{"formula": "cotunnite-type ZrO2", "sg": "Pnma", "xc": "SevenNet-0 (machine-learned potential)", "average volume per atom [A^3/atom]": 11, "observed": "ZrO2 (P21/c): volume 11.73 Å³/atom (298 K, diffraction)"}
{"formula": "YCo2Ge2", "sg": "I4/mmm", "xc": "PET-OMat-S (machine-learned potential)", "average volume per atom [A^3/atom]": 16}
{"formula": "Tl2Ga2SeTe3", "sg": "Pma2, no. 28", "xc": "DFT (PBEsol)", "average volume per atom [A^3/atom]": 28}
{"formula": "CdI2-type MgI2", "xc": "vdW-DF-cx", "average volume per atom [A^3/atom]": 34, "observed": "volume 34.18 Å³/atom (150 K, diffraction)"}